Task: estimate the HSE03 result for monoclinic InSc5N6 (space group P2/m).
Answer: calculated min. direct gap 1.336 eV

Experimentally, SnS0.25Se0.75 (alloy, Pnma) has a band gap of 0.94 eV (300 K).
Q: What does HSE06@PBE give for monoclinic ordered SnS0.25Se0.75 (space group Pm)?
A: The calculated min. direct gap is 1.295 eV.

Q: What does SCAN give for orthorhombic AlSc4In2N7 (space group Imm2)?
A: The calculated min. direct gap is 1.534 eV.

Experimentally, SiC (3C, F-43m) has a smallest direct gap of 6.0 eV (298 K).
Task: estimate the HSE06@PBE result for 4H-silicon carbide (started as P63mc (form 1)).
Answer: calculated min. direct gap 4.431 eV